wurtzite cadmium(II) telluride in P63mc
functional: DSH
calculated band gap: 1.70 eV
experiment: CdTe (P63mc): band gap 1.47 eV (film, UV-Vis absorption)